DFT results

Q: What does PBE0@PBE give for LiPd2AsO4 in P4/nmm?
A: The calculated band gap is 2.68 eV.

Q: What does HSE06@PBE give for CsInO₂ in P6₃/mmc?
A: The calculated band gap is 3.60 eV.

Task: estimate the HSE06@PBE result for the (11-20) surface plane of Ga₂AlAs₃ in P3m1 (8.1 Å film).
Answer: calculated band gap 1.74 eV

Task: estimate the PBE+D3(BJ) result for the (11-20) surface of Ga2CO in P3m1 (5.0 Å film).
Answer: calculated band gap 0.00 eV

Task: estimate the r2SCAN+SOC result for rock-salt HfC.
Answer: calculated band gap 0.00 eV

Task: estimate the PBE+D3 result for the (010) surface of InGaAlAs3 in Cm (6.2 Å film).
Answer: calculated band gap 0.50 eV

Task: estimate the rev-vdW-DF2 result for PbSe in Cmcm.
Answer: calculated band gap 0.75 eV
In experiments on PbSe (phase not stated), the band gap is 0.27 eV (bulk).

Task: estimate the revTPSS result for the (100) surface plane of HfSiSe in P4/nmm (3.6 Å film).
Answer: calculated band gap 0.00 eV

Task: estimate the PBE result for ordered SrHf₀.₅Zr₀.₅O₃ in I4/m.
Answer: calculated band gap 3.93 eV

Q: What does PBE give for the (010) surface plane of InAl₂Sb₃ in Imm2 (13.5 Å film)?
A: The calculated band gap is 0.68 eV.

Q: What does HSE06 give for the (100) surface plane of ordered Ga₀.₈Al₀.₂P₀.₂As₀.₈ in I-4m2 (4.0 Å film)?
A: The calculated band gap is 2.35 eV.

Q: What does PBE give for a (111) thin film of Cu (about 8 Å thick, with Al for the outermost Cu)?
A: The calculated band gap is 0.00 eV.

Task: estimate the r2SCAN result for chalcopyrite AgInSe2 in I-42d.
Answer: calculated band gap 0.39 eV
Measurements on AgInSe2 (I-42d) find a band gap of 1.23 eV (approximate).

Q: What does HSEsol give for ordered AlP₀.₂As₀.₈ in R3m?
A: The calculated band gap is 2.03 eV.

Task: estimate the WC result for CdTe.
Answer: calculated band gap 0.48 eV
When CdTe (F-43m) is measured, the band gap is 1.5 eV (bulk).

Q: What does PBE+rVV10L give for the (110) surface of Mo in Im-3m (17.9 Å film)?
A: The calculated band gap is 0.00 eV.
Experiment gives bulk Mo (Im-3m) a band gap of 0 eV (a metal, no gap).

Task: estimate the rev-vdW-DF2 result for a 2D slab of TiSnSe₄ in C2/m (2 layers).
Answer: calculated band gap 0.00 eV

Q: What does HSE06 give for a 2D slab of NaTiWO₄ in P3m1 (1 layer)?
A: The calculated band gap is 0.00 eV.

Task: estimate the HSE06@PBE result for a sheet of As2Te3.
Answer: calculated band gap 1.26 eV

Q: What does PBEsol give for LiInO2 in I41/amd?
A: The calculated band gap is 1.95 eV.
Measurements on it find an optical gap of 4.0 eV (from a Tauc plot, at an unstated temperature, by diffuse reflectance, on a powder).

Q: What does HSEsol give for the (110) surface plane of BSb in F-43m (5.6 Å film) (remark: doubtful: the run may have ended in a false, metastable or unconverged electronic or spin state)?
A: The calculated band gap is 0.00 eV.

Q: What does PBEsol give for GeSiAs2O in Cc?
A: The calculated band gap is 0.68 eV.

Task: estimate the LDA result for HfZrTi2Ge4Si4 in C222.
Answer: calculated band gap 0.00 eV

Task: estimate the PBE result for the (100) surface plane of Cu₂Zn in I4/mmm (3.9 Å film).
Answer: calculated band gap 0.00 eV

Task: estimate the LDA result for ordered Sc₀.₅In₀.₅N in R-3m.
Answer: calculated band gap 1.79 eV

Task: estimate the HSE06 result for a 2D slab of 3R-WS₂ in R3m (5 layers).
Answer: calculated band gap 1.54 eV
Measurements on WS2 (R3m) find a band gap of 2.38 eV (nanostructure, 1 layer, 295 K, scanning tunnelling spectroscopy).

Task: estimate the PBE+D3(BJ) result for a sheet of Sb2S3 in C2/m (1 layer).
Answer: calculated band gap 1.38 eV
As measured, bulk Sb2S3 (orthorhombic, Pnma) has a band gap of 1.7 eV (300 K).

Q: What does HSE06@PBE give for the (110) surface plane of NaCl-type BaSe (18.9 Å film)?
A: The calculated band gap is 2.47 eV.
In experiments on bulk BaSe (Fm-3m), the band gap is 3.58 eV.

Task: estimate the PBE0@PBE result for ordered Mg₀.₂₅Hg₀.₇₅Te in I-42m.
Answer: calculated band gap 1.34 eV

Q: What does HSE06@PBE give for a sheet of β-GaSe in P63/mmc (2 layers)?
A: The calculated band gap is 2.26 eV.
Experiment gives GaSe (P63/mmc) a band gap of 3.5 eV (film, doped, 1 layer, 77 K, scanning tunnelling spectroscopy).

Task: estimate the r2SCAN+rVV10 result for Ta₂O₅ in Cmmm.
Answer: calculated band gap 2.63 eV
As measured, Ta2O5 (phase not stated) has a band gap of 3.9 eV.

Task: estimate the RPBE+D3 result for the (0001) surface plane of quartz (SiO₂) in P3₂21 (7.3 Å film).
Answer: calculated band gap 3.80 eV
In experiments on bulk SiO2 (quartz, P3121), the band gap is 9.0 eV (approximate).